Compound  Symmetry  Method  Remark  Result  expt.
spinel CdCr2S4  Fd-3m  vdW-DF3-opt2  -  local spin moment on Cr 2.70 Bohr magnetons  ordered moment 3 μB (normal cubic spinel, single crystal, for Cr, 2 K, SQUID magnetometry)
CrO2Pd delafossite  -  AM05  -  local spin moment on Cr 2.10 Bohr magnetons  ordered moment 2.2 μB (for Cr, at 2 K, by neutron diffraction, on a single crystal)
spinel Cr2MgO4  -  PBE+U  -  local spin moment on Cr 2.47 Bohr magnetons  ordered moment 2.63 μB (for Cr, 4.2 K)
hexagonal CCr2Ga  P6_3/mmc  revTPSS  -  local spin moment on Cr 0.77 Bohr magnetons  -
rhombohedral CrO6Sc3  R-3  BEEF-vdW  -  local spin moment on Cr 2.45 Bohr magnetons  -
W5Si3-type Cr5Si3  -  r2SCAN meta-GGA  -  local spin moment on Cr 2.33 Bohr magnetons; local spin moment on Si 0.01 Bohr magnetons  -
hexagonal CrH  -  AM05  -  local spin moment on Cr 0.00 Bohr magnetons  -
CCr2Ge MAX phase  -  DFT (PBEsol)  -  local spin moment on Cr 0.47 Bohr magnetons  -
SmCrO3  Pnma  revPBE  4f moments left out  local spin moment on Cr 2.30 Bohr magnetons  -
rhombohedral CrF3  R-3c  rev-vdW-DF2  -  local spin moment on Cr 2.32 Bohr magnetons  ordered moment 3 μB (rhombohedral VF3 type, for Cr, neutron diffraction)
pseudo-hollandite Cr5Se8Tl  -  OFR2  -  local spin moment on Cr 2.69 Bohr magnetons  -
AlB2-type B2Cr  -  PBE+D3  -  local spin moment on Cr 1.09 Bohr magnetons  ordered moment 0.5 μB (hexagonal C32 (AlB2-type), single crystal, for Cr, neutron scattering)
rhombohedral Br3Cr  -  revPBE  it relaxed far from the starting structure  local spin moment on Cr 2.85 Bohr magnetons  ordered moment 2.74 μB (rhombohedral layered, for Cr, 6 K, neutron powder diffraction)
CrS  C2/c  BEEF-vdW  -  local spin moment on Cr 3.25 Bohr magnetons  ordered moment 3.4 μB (monoclinic, for Cr, neutron diffraction)
spinel Cr2HgS4  -  DFT (PBE)  -  local spin moment on Cr 2.71 Bohr magnetons  ordered moment 2.71 μB (for Cr, 4.2 K)
Sr3Cr2O8  R-3m  PBE+U  -  local spin moment on Cr 0.78 Bohr magnetons  -
orthorhombic B4Cr3  Immm  r2SCAN meta-GGA  -  local spin moment on Cr 1.48 Bohr magnetons  -
Cr3Ir  Pm-3n  HSE06 hybrid DFT  -  local spin moment on Cr 3.10 Bohr magnetons  -
rutile CrO2  -  vdW-DF2  -  local spin moment on Cr 1.78 Bohr magnetons  -
CdCr2Se4 spinel  -  r²SCAN+rVV10  -  local spin moment on Cr 2.94 Bohr magnetons  -
1T-CrTe2  -  HSEsol  -  local spin moment on Cr 3.21 Bohr magnetons  -
ZnCr2O4  Fd-3m  r²SCANh  -  local spin moment on Cr 2.44 Bohr magnetons  -
AlCCr2 MAX phase  -  RPBE  -  local spin moment on Cr 0.74 Bohr magnetons; local spin moment on C 0.03 Bohr magnetons  -
spinel Cr2Se4Zn  -  r²SCANh  -  local spin moment on Cr 2.97 Bohr magnetons  ordered moment 3.04 μB (for Cr, 1.5 K, powder neutron diffraction)